DFT results

## SnPb2Si3Ge6 (P31m), (10-10) surface, 12.4 Å film
DFT (LDA) results
calculated electronic band gap: 0.00 eV

## wurtzite AlAs (P63mc), (10-10) surface, 10.4 Å film
DFT-r2SCAN results
VBM depth below vacuum: 5.60 eV
lab value: AlAs (F-43m): ionisation energy 6 eV

## Au (gold), (110)-oriented slab, ca. 9 Å thick, outermost gold exchanged for nickel
DFT (LDA) results
magnetization M: 0.17 Bohr magnetons per atom

## Zr2N (P42/mnm), (001) surface, 4.9 Å film
DFT (LDA) results
remark: doubtful: it includes the strain energy of another functional's geometry
surface energy γ: 2.62 J m⁻²

## RuZrN₂(11-20) surface (R-3m), film thickness 6.6 Å
DFT-PBEsol results
mean nearest-neighbor separation: 2.098 Å
slab thickness between the outermost nuclei: 4.898 Å
shortest interatomic contact: 2.071 Å

## ZrHf₂Se₆, Ta(Hf) in a sheet, x_Ta = 25%
DFT-PBEsol results
height difference Δz between the highest and lowest atoms: 3.228 Å
⟨d⟩ from the doped site to its 6 NNs: 2.595 Å
per-atom area change ΔA/A0: -2.862 %

## AlGaO₃(11-20) surface (R3c), film thickness 4.9 Å
DFT-PBE results
VBM depth below vacuum: 6.89 eV

## hcp aluminum (P6₃/mmc)
DFT (LDA) results
density of states N(E) averaged over approximately EF ± 0.4 eV: 0.396 states/eV per atom

## ZnHgSeTe (R3m), Ag(Zn), substituted fraction x = 1/7
DFT-PBEsol results
lattice constant a: 4.313 Å
c-axis lattice parameter: 21.16 Å
⟨d⟩ from the doped site to its 4 NNs: 2.664 Å
relative change in volume per atom: 0.471 %

## Be₃PAs (Pmm2)
SevenNet-0 (machine-learned potential) results
mean atomic volume: 13.8 Å3/atom

## VTaC2 (R-3m), (10-10) surface, 3.6 Å film
DFT-PBE results
density of states N(E) averaged over approximately EF ± 0.2 eV: 0.607 states/eV per atom

## InTe (indium monotelluride) (Fm-3m)
AM05 results
density of states N(E) averaged over approximately EF ± 0.4 eV: 0.417 states/eV per atom

## TeSe (P2)
r²SCAN+D4 results
calculated maximum gap around the Fermi energy: 0.316 eV
calculated energy of the lowest unoccupied state relative to the highest occupied state: 0.316 eV
lab value: Se0.5Te0.5 (alloy, P3121): optical gap 0.75 eV (approximate, nominal composition, optical absorption)

## LuReNiAl (F-43m), (110) surface, 8.9 Å film
vdW-DF results
remark: doubtful: it includes the strain energy of another functional's geometry
surface energy γ: 1.02 J m⁻²

## tetragonal lanthanum dicarbide
DFT-r2SCAN results
remark: doubtful: it includes the strain energy of another functional's geometry
formation energy per atom: -0.41 eV/atom
lab value: formation enthalpy -17 kcal/mol (298 K)

## Al₃Ti₄Si₅ (Cm)
DFT-PBEsol results
density: 3.922 g cm⁻³
mean nearest-neighbor separation: 2.558 Å
lattice constant a: 7.224 Å
b: 7.333 Å
c-axis lattice parameter: 6.843 Å
interaxial angle β in the conventional cell: 105.3 degrees

## Y2TaNbO8 (C2), Ba substituting for Y (site 2 of 2), 1 in 4
DFT-PBE results
largest atomic spin magnetic moment: 0.127 Bohr magnetons

## alpha-cristobalite silicon dioxide(001) surface (P4₁2₁2), film thickness 7.1 Å
PBE0@PBE results
calculated smallest direct gap: 6.232 eV
lab value: bulk SiO2 (P42/mnm): optical gap 8.75 eV (single crystal, 290 K, optical absorption threshold)

## CuAl2-type CrSb2 (I4/mcm), (101) surface, 8.5 Å film
DFT-r2SCAN results
remark: doubtful: it includes the strain energy of another functional's geometry
surface energy γ: 0.45 J m⁻²

## MoNbS₄ (Cm), two-dimensional crystal, 1L
PBE+D3(BJ) results
electron work function: 5.99 eV

## TiSiGe(110) surface (F222), film thickness 8.4 Å
MACE-MPA-0 (machine-learned potential) results
surface energy γ: 1.93 J m⁻²

## Al₆P₃As₂Sb(100) surface (C2), film thickness 12.0 Å
LAK results
E_vac − E_CBM: 4.19 eV

## ZnK₄P₂(11-20) surface (R-3m), film thickness 8.4 Å
DFT-PBEsol results
surface energy γ: 0.34 J m⁻²

## SnMgO₂ (P2₁/m)
DFT-PBE results
average distance from Sn to its 4 nearest neighbors: 2.218 Å

## TiVO4 (P-421m), (100) surface, 4.6 Å film
SevenNet-l3i5 (machine-learned potential) results
surface energy γ: 0.68 J m⁻²

## beta-germanium(IV) nitride(0001) surface (P6₃/m), film thickness 6.2 Å
DFT-PBE results
E_vac − E_CBM: 4.83 eV

## TiPtSi (F-43m), (110) surface, 8.3 Å film
DFT-PBE results
E_vac − E_CBM: 4.06 eV

## AlGaIn₂N₄ (P3m1), Al(Ga)[0] (site 1 of 2), supercell size: 48 atoms, reference: pure elements
DFT-PBEsol results
energy of formation: -1.64 eV

## AlGa₂InAs₄ (P-4m2), Cd(In), substituted fraction x = 1/4
DFT-r2SCAN results
remark: doubtful
net spin magnetic moment per cell: 0.307 Bohr magnetons
largest atomic spin magnetic moment: 0.033 Bohr magnetons

## GeSi₂N₄(010) surface (P2₁/m), film thickness 4.4 Å
DFT-PBEsol results
VBM depth below vacuum: 5.98 eV

## MgZnSiO4 (C2/m)
DFT-PBE results
electron effective mass: 0.36 m₀

## Ta₂AsP(010) surface (Imm2), film thickness 3.4 Å
DFT-PBE results
mean nearest-neighbor separation: 2.465 Å
slab thickness between the outermost nuclei: 4.816 Å
shortest interatomic contact: 2.428 Å